Simulation summary

antifluorite K₂Se (111) surface, 4.3 Å film by HSE06@PBE => computed energy gap 2.7 eV
4H-SiC (space group P63mc), neutral C vacancy (site 1 of 2), 32-atom cell, Si-rich by PET-MAD-S 1.6 (machine-learned potential) => defect formation energy 3.8 eV
Na₂HCl (11-20) surface (space group No. 166), 7.4 Å film by HSE06@PBE => computed direct gap E_g,dir 4.299 eV
ZnCd₄SSe₂Te₂ (space group No. 8) by PET-OMat-S (machine-learned potential) => cell volume per atom 30 A^3/atom
TiVW2N2 (space group Imm2), (100) surface, 8.4 Å film by r2SCAN+rVV10 (remark: doubtful: it includes the strain energy of another functional's geometry) => surface formation energy 2.4 J m-2
CSi3 (space group R3m), (11-20) surface, 4.9 Å film by PBE (remark: doubtful: it includes the strain energy of another functional's geometry) => surface formation energy 1.0 J m-2
Ga₂LuAlO₆ (space group No. 146) by MACE-MPA-0 (machine-learned potential) => polycrystalline shear wave velocity 3.354 km/s, Debye temperature from elastic constants 509.9 K
Au, (111)-oriented film, about 12 Å thick, with Cu for the outermost Au by PBE => vacuum work function 4.4 eV
RuCuAl₄ (space group No. 97) by PBEsol => density of electronic states g(E) within roughly 0.4 eV on either side of the Fermi level 0.490 states/eV per atom
Ag₄SeTe (space group No. 7) by HSE06@PBE => computed occupied-unoccupied gap 0.191 eV
PbSnO₂ (space group No. 99), 2D slab, 1 layer by LDA (remark: doubtful) => EA 2.0 eV
WMoSi4 (space group Cmmm), (010) surface, 7.9 Å film by PBEsol => vacuum work function 4.4 eV
BaMg₂P₂ (space group No. 164) by PBE => a 4.387 Å, lattice parameter c 7.619 Å, crystal density 3.241 g/cm3, mean nearest-neighbour distance 2.768 Å, smallest interatomic separation 2.635 Å; vs experiment: a = 4.367 Å (powder, Guinier X-ray diffraction)
AuInSn (11-20) surface (space group No. 156), 7.5 Å film by PBE => vacuum work function 4.2 eV
TiNiSi₂ (space group No. 47), substitutional tantalum impurity at the titanium site, under +1.5% of biaxial strain in the (010) plane ({110} on the underlying tetragonal axes), 25% Ta by LDA (VWN) => density of electronic states g(E) within roughly 0.4 eV on either side of the Fermi level 0.504 states/eV per atom
MgZnO₂ (space group No. 166), neutral oxygen vacancy defect, under -3% of biaxial strain in the (0001) plane ({111} on the underlying cubic axes), 28-atom cell, from the pure elements by PBEsol => defect formation energy 5.1 eV
GaAl₄P₅ (space group No. 8), neutral copper in an interstitial position, 30-atom cell by r2SCAN => computed largest spacing between adjacent energy levels near the Fermi level 1.783 eV, computed occupied-unoccupied gap 0.000 eV
GeSiCSn (space group No. 156) by PBE => formation energy per atom 0.4 eV atom⁻¹
NiAs-type TiAs, substitutional chromium impurity at the titanium site, under -0.8% of biaxial strain in the (0001) plane, 1 in 18 by PBEsol (remark: doubtful) => total spin magnetic moment of the cell 1.783 Bohr magnetons
SrCaN (110) surface (space group No. 10), 12.6 Å film by r2SCAN => mean nearest-neighbour distance 2.421 Å, film thickness t from the outermost nuclear positions 11.31 Å, smallest interatomic separation 2.317 Å
InGa₃Se₄ (space group No. 8), 2D slab, 2 layers by rev-vdW-DF2 => computed direct gap E_g,dir 1.219 eV
RhCo (space group No. 187) by PBE => a 2.659 Å, lattice parameter c 4.202 Å
DyLaRu₆B₃C (space group No. 187) by PBE => computed energy gap 0.0 eV
NiFe, (101) film, about 8 Å thick by PBE => computed energy gap 0.0 eV